Calculated properties

| Compound | Space group | System | measured | Theory | Result |
|---|---|---|---|---|---|
| Rb2InBr5 | Cmcm | - | - | r2SCAN+rVV10 | energy of formation -1.5 eV per atom |
| Ba₂TiO₄ | C2/m | - | Ba2TiO4 (P21/c): volume = 17.65 Å³/atom (diffraction) | GGA-PBE | volume 18 Å³ per atom |
| Ba2FeO4 | Cmce | double counting: following, kelvin: 600 | - | PBEsol+DMFT at 600 K, paramagnetic | gap of the paramagnet by DMFT 0.7 eV; paramagnet's largest lasting local moment along one axis by DMFT 3.8 μB; largest instantaneous local moment along one axis by DMFT 3.98 μB |
| Zn₂FeO₃ | I4̄m2 | - | - | r2SCAN+U | largest atomic moment 3.30 μB; magnetisation 0.00 T; lead of parallel spins over the best other order -92 meV per magnetic atom |
| Rb₂NaTaS₄ | I4̄2m | - | - | r2SCAN+rVV10 | net moment 0.0 μB per atom |
| Ag6ZrF14 | C2/m | - | - | r2SCAN meta-GGA | energy of formation -1.9 eV per atom |
| MgNiF₆ | R3̄ | compare: mixture | - | GGA-PBEsol | band gap in PBEsol 1.37 eV |
| Pd2ZnAl | P4/mmm | - | - | r2SCAN meta-GGA | density 9.01 g/cm³; energy above competing phases 7 meV/atom; cohesive energy 4.07 eV/atom; states at Fermi level 0.34 per eV per atom |